Simulation summary

Calculations on carobbiite (KF) (+1.5% [111] uniaxial strain) with DFT (r2SCAN) yield a calculated smallest direct gap of 6.875 eV. When unstrained KF (rocksalt, Fm-3m) is measured, the band gap is 10.7 eV. Calculations on SrAgAs (space group P6₃/mmc) with PBE+D3(BJ) yield a volume of 24.2 Å³ per atom. As measured, it has a volume of 24.55 Å³/atom (diffraction). With PBE+D2, we obtain for ordered Sn₀.₃₇₅Ge₀.₆₂₅Se₀.₈₇₅Te₀.₁₂₅ (space group Pm) (applied [100]–[010] shear of +5.4%) a calculated band gap of 0.48 eV. Calculations on Ge₂BiSb₃Te₈ (space group R3m) with PET-MAD-S 1.6 (machine-learned potential) yield an energy of formation of 0.03 eV per atom. With DFT (PBEsol), we obtain for Ba₂SnPbO₆ (space group P4/mmm) (pressurized to 10 GPa) a volume of 14.0 Å³ per atom. With DFT (PBE), we obtain for SnGeO4 (space group I-4) (remark: without LO-TO splitting) a top optical phonon of 818 cm⁻¹. With DFT (PBEsol), we obtain for TaNbO₅ (space group Pm) (under biaxial strain of +2% in the (001) plane) a volume of 14.2 Å³ per atom. Calculations on AgCuAuSn (space group F4̄3m) with DFT (PBEsol) yield a volume of 17.0 Å³ per atom. With PET-MAD-S 1.6 (machine-learned potential), we obtain for ThCr2Si2-type BaPd₂As₂ (space group I4/mmm) a volume of 21.3 Å³ per atom. With DFT (PBEsol), we obtain for W₅Ge₃ (space group P6₃/mcm) (under biaxial strain of +1.5% in the (0001) plane) a strain normal to the (0001) plane of -1.095 %. With MACE-MPA-0 (machine-learned potential), we obtain for ordered ZnZr₀.₅Ti₀.₅O₃ (space group R3̄) (ordering with R3̄ symmetry, 100% of pairs unlike) a volume of 11.4 Å³ per atom. Calculations on a two-dimensional structure of AsSbSTe₂ with DFT (PBE) yield a lattice constant a of 4.057 Å, a mean distance to the nearest neighbour of 2.864 Å, a height between the outermost atoms of 6.670 Å, a shortest distance from Sb to its first shell of neighbours of 2.902 Å and a longest distance from Sb to its first shell of neighbours of 2.965 Å. Calculations on YRe₂SiC (space group Cmcm) (pressurized to 4 GPa) with DFT (PBE) yield a lattice constant a of 3.913 Å, a lattice constant b of 10.85 Å, a lattice constant c of 7.241 Å, a density of 10.84 g/cm³, a mean distance to the nearest neighbour of 2.194 Å and a shortest distance from Y to its first shell of neighbours of 2.705 Å. Calculations on cubic perovskite SrFeO3 (space group Pm-3m) (spins alternating (001) planes) with DFT (PBEsol) yield a net moment of 0.00 μB per atom. In the lab, SrFeO3 (Pm-3m) shows a saturation moment per atom of 0.7 μB (in a saturating field, 4 K, pulsed-field magnetization along [111]). With MACE-MPA-0 (machine-learned potential), we obtain for Hf₅Si₄N (space group R3̄m) a bulk modulus of 142 GPa. Calculations on CdP2 (space group I4122) with DFT (PBE) (remark: doubtful: it includes the strain energy of another functional's geometry) yield an energy of formation of -0.11 eV per atom. With DFT (PBEsol), we obtain for Mo₃CrCN₃ (space group Pm) (pressurized to 3 GPa) a volume of 9.4 Å³ per atom. With HSE06@PBE, we obtain for ordered Sn₀.₂₅Ge₀.₇₅O₂ (space group Cmmm) a calculated band gap of 2.98 eV. With DFT (PBE), we obtain for ordered InP₀.₅Sb₀.₅ (space group P3m1) ([0001] axis strained by +1.5%, remaining dimensions unchanged) (remark: without LO-TO splitting) a top optical phonon of 269 cm⁻¹. Calculations on CaCdC₂O₆ (space group R3̄) with DFT (r2SCAN) yield an energy of formation of -1.99 eV per atom. With Tersoff (force field), we obtain for ZnO (space group F-43m) (+1.5% uniaxial strain along [111]) a volume of 11.9 Å³ per atom. In the lab, unstrained ZnO (P63mc) shows a volume of 11.90 Å³/atom (298 K, diffraction). With HSE06@PBE, we obtain for CdZn2O3 (space group Cm) (+1% uniaxial strain along [010]) a calculated band gap of 1.75 eV. With PET-OMAD-S (machine-learned potential), we obtain for InAl₂AsBi₂ (space group Cm) a lowest optical phonon at the zone centre (negative if imaginary) of 33.71 cm⁻¹. Calculations on SbSc₂BN₄ (space group Cm) (pressurized to 5 GPa) with DFT (r2SCAN) yield a calculated band gap of 1.44 eV. Calculations on AlVC₂ (space group P3m1) (under biaxial strain of +2% in the (0001) plane) with DFT (LDA) yield a density of states within about 0.2 eV of the Fermi level of 0.290 states/eV per atom. With DFT (PBE), we obtain for 10H-ZnS (space group P6₃mc) (under biaxial strain of +0.8% in the (0001) plane) a hole mass (harmonic mean over directions) of 0.395 m_e, an energy relative to the unstrained cell of 1.000 meV/atom and a mean in-plane stress, positive in tension of 1.144 GPa. As measured, unstrained ZnS (phase not stated) has a hole mass of 0.58 m_e (300 K, zincblende and wurtzite not distinguished). Calculations on RhHgPb₄ (space group I422) (-0.75% [100] uniaxial strain) with DFT (PBE) yield a volume of 26.1 Å³ per atom. With DFT (PBEsol), we obtain for Hf₄CoIr₃Sb₄ (space group P4̄3m) a bulk modulus of 167 GPa. With DFT (PBE), we obtain for Rb4CoAuC4 (space group P-3m1) a net moment of 0.03 μB per atom. With AM05, we obtain for CoAuSi2As2 (space group R3m) a density of states within about 0.2 eV of the Fermi level of 0.586 states/eV per atom. Calculations on CsLiTeO4 (space group I-4) with DFT (r2SCAN) yield a volume of 20.4 Å³ per atom. Calculations on AlBNP (space group P3m1) with DFT (PBEsol) yield a volume of 11.4 Å³ per atom.